DFT results

DFT-r2SCAN gives CsKPb$_{2}$As$_{2}$ (P3m1, trigonal) a mean atomic volume of 36 Å³ per atom.
Experiment gives Ag3PO4 (P-43n) a volume of 13.68 Å³/atom (diffraction). vdW-DF2 gives Ag$_{3}$PO$_{4}$ (silver orthophosphate) (P$\bar{4}$3m, cubic) a mean atomic volume of 16 Å³ per atom.
In the lab, unstrained Cu (Fm-3m) shows a volume of 11.81 Å³/atom (diffraction). ADP (force field) gives hcp copper (+4.5% (0001) biaxial strain) a mean atomic volume of 12 Å³ per atom.
rVV10 predicts that Ti2NbSnS8 (P2/m) has a mean atomic volume of 21 Å³ per atom.
DFT-r2SCAN gives Ti$_{2}$W$_{5}$ (Fmmm, orthorhombic) (-0.75% (001) biaxial strain) a mean atomic volume of 16 Å³ per atom.
DFT-PBEsol predicts that Ag$_{2}$Al$_{5}$ (C2/m, monoclinic) has a mean atomic volume of 16 Å³ per atom.
DFT-r2SCAN predicts that Ta2Pd2GeSi (Pmc21) has a mean atomic volume of 15 Å³ per atom.
rev-vdW-DF2 predicts that HgN$_{6}$ (P2$_{1}$/c, monoclinic) (+0.75% (100) biaxial strain) has a mean atomic volume of 17 Å³ per atom.
DFT-PBEsol predicts that InAl$_{5}$N$_{6}$ (P3m1, trigonal) (-3% (0001) biaxial strain) has a mean atomic volume of 11 Å³ per atom.
DFT-PBEsol gives Ca2Nb2SnGe (Cmcm) (-1% uniaxial strain along [010]) a mean atomic volume of 23 Å³ per atom.
DFT-HSE06 gives Cd3Zn2STe4 (R3m) a mean atomic volume of 31 Å³ per atom.
DFT-r2SCAN gives SrCaPdNiAs$_{4}$ (P1, triclinic) (under uniaxial strain of +1% in the [100] direction) a mean atomic volume of 21 Å³ per atom.